wurtzite cadmium selenide, under uniaxial strain of -1% in the [0001] direction | PET-OMat-S (machine-learned potential) | atomic volume 29.8 Å³/atom; vs experimental value: unstrained CdSe (P63mc): volume 28.05 Å³/atom (diffraction)